Calculated properties

- TaCu3 in Fm-3m: EAM (force field) minimum optical phonon frequency ω_min at the Γ point (imaginary modes negative) 151.7 cm^-1
- Cu2ZnGa2Se5 in Cm: MACE-MPA-0 (machine-learned potential) shear modulus (VRH average) 25.26 GPa, Hill-averaged Young's modulus 66.15 GPa, νH 0.309, longitudinal wave speed cL in a polycrystal 4.170 km s⁻¹, vt (polycrystal) 2.190 km s⁻¹, θD^el 256.7 K
- MoSi5C6 in P3m1: AM05 electronic density of states near the Fermi level (within about 0.4 eV) 0.182 states/eV per atom
- ordered Mg0.25Hg0.75S in I-42m: HSE crystallographic density Dx 6.243 g/cm^3, ⟨dNN⟩ 2.497 Å, lattice parameter a 5.855 Å, cell length c 11.71 Å, average Mg-site bond length (4 nearest neighbors) 2.458 Å
- FrInS2 in C2/c: DD-PBE0 calculated lowest direct band-gap energy E_dir 4.232 eV
- BaMgAsF in P4/nmm, at the lattice parameters of BaMgPF: r²SCAN calculated lowest direct band-gap energy E_dir 1.948 eV
- InSiTe3 in P-31m, -0.8% axial strain in the [1-100] direction: MACE-MPA-0+D3(BJ) (machine-learned potential) minimum optical phonon frequency ω_min at the Γ point (imaginary modes negative) 33.19 cm^-1
- LaCu2Si2 in Fmmm: PET-OMAD-S (machine-learned potential) θD^el 406.8 K [experiment: LaCu2Si2 (I4/mmm): Debye temperature = 410 K (polycrystal, calorimetric, low-temperature specific heat by thermal relaxation)]
- Mg2Zn4TeSSe4 in C2/m: PET-MAD-S 1.6 (machine-learned potential) heat of formation -0.79 eV atom⁻¹
- AlScGe2O7 in C2: r2SCAN+rVV10 heat of formation -2.65 eV atom⁻¹
- Ga2SiTe in I-42d, +1% axial strain in the [001] direction: GGA-PBEsol (remark: doubtful) εs 17.0
- Cu in Fm-3m, +2% uniaxial strain along [001], other dimensions held: GGA-PBEsol bulk resistivity at room temperature 1.7 μΩ·cm [experiment: unstrained Cu (fcc, Fm-3m): resistivity = 1.7 μΩ cm (bulk)]
- InAl3As2Sb2 in Pm: GGA-PBEsol (remark: doubtful) relative permittivity εr (electronic contribution, averaged over directions) 11.93, n∞ (orientational average) 3.454
- ThCr2Si2-type SrCo2Si2, -1% (001) biaxial strain: MACE-MPA-0 (machine-learned potential) strain energy Es 1.206 meV atom⁻¹, average in-plane stress (tensile positive) -1.123 GPa
- Ag2CdGeTe4 in I-42m: HSE12 cell volume per atom 32.2 Å^3/atom
- HfMo2C2N in P3m1: PET-OMat-S (machine-learned potential) (remark: doubtful: the cell is unstable against strain in DFT) bulk modulus B 229 GPa
- Cu4SiP in R-3m: GGA-PBEsol bulk resistivity at room temperature 6.8 μΩ·cm
- Cs2RbIrCl6 in Fm-3m: HSE cell volume per atom 32.5 Å^3/atom
- AuRhF4 in Cmmm, at the lattice parameters of AgRhF4: rVV10 (remark: without LO-TO splitting) top zone-centre optical mode 503 cm^-1
- Na2SnTeO6 in R3, -2% axial strain in the [0001] direction: GGA-PBEsol εs 8.0
- V3GaO8 in Cm, -1.2% uniaxial strain along [010]: GGA-PBEsol cell volume per atom 11.1 Å^3/atom
- Y2RuNi in P4/mmm: HSE minimum optical phonon frequency ω_min at the Γ point (imaginary modes negative) 87.41 cm^-1
- ZrAuAl in F-43m: GGA-PBEsol cell volume per atom 20.4 Å^3/atom
- Sn2CGe in P6_3mc: GGA-PBEsol electronic density of states near the Fermi level (within about 0.2 eV) 0.235 states/eV per atom, shear modulus (VRH average) 32.74 GPa, Hill-averaged Young's modulus 85.72 GPa, elastic stiffness c11 110.9 GPa, elastic stiffness c12 57.33 GPa, elastic stiffness c13 45.30 GPa